Compound; Symmetry; Method; Result; expt.
Ta2N; P-31m, No. 162; r2SCAN+rVV10; formation enthalpy -1.1 eV per atom; formation enthalpy -270.7 kJ/mol (298.15 K, combustion bomb calorimetry)
Ti3GeN2; P63/mmc; r2SCAN meta-GGA; net magnetic moment μ 0.0 Bohr magnetons per atom; -
CaRh6As4; P-6m2; r2SCAN meta-GGA; formation enthalpy -0.7 eV per atom; -
Sc3SbSe2; R-3m, No. 166; r2SCAN meta-GGA; mean atomic volume 22 A^3/atom; -